DFT results

| formula | symmetry | case | lab value | method | remark | result |
|---|---|---|---|---|---|---|
| monoclinic Ag₂BaSSe₃Si | Cm, monoclinic | - | - | HSE | - | volume 26 Å3/atom |
| trigonal ordered MoS₀.₅Se₁.₂₅Te₀.₂₅ | P3m1, trigonal | using the Ti₄S₂Se₅Te cell parameters | - | rVV10 | - | lowest ω_opt(Γ) (< 0 if imaginary) 19.46 cm⁻¹ |
| monoclinic Mo₃Nb₄Ta₂W₃ | Cm, monoclinic | - | - | HSE | - | ΔH_f -0.1 eV per atom |
| rhombohedral Pb₄S₂Te₃Zn | R3m, rhombohedral | - | - | HSE | - | CBM effective mass 0.56 m0 |
| monoclinic ordered In₂Se₂.₅S₀.₅ | Pm, monoclinic | using the Sc₄Se₅S cell parameters | - | r²SCAN | without LO-TO splitting | ω_max(Γ) 310 cm⁻¹ |
| tetragonal ordered ZnS₀.₂₅Se₀.₅Te₀.₂₅ | I-42m, tetragonal | - | - | DFT-LDA | - | ΔH_f -0.7 eV per atom |
| CuAl | P6/mmm | - | CuAl (C2/m): volume = 14.03 Å³/atom (diffraction) | r²SCAN+D3(BJ)-ATM | - | volume 15 Å3/atom |
| cubic HfNZr₃ | Pm-3m, cubic | - | - | GGA-PBEsol | - | near-Fermi-level density of states (DOS, window half-width ≈ 0.2 eV) 0.825 states/eV per atom; Voigt–Reuss–Hill shear modulus 80.19 GPa; Young's modulus (Voigt–Reuss–Hill average) 203.6 GPa; elastic stiffness coefficient c11 235.9 GPa; elastic stiffness coefficient c12 103.0 GPa; elastic stiffness coefficient c44 90.92 GPa |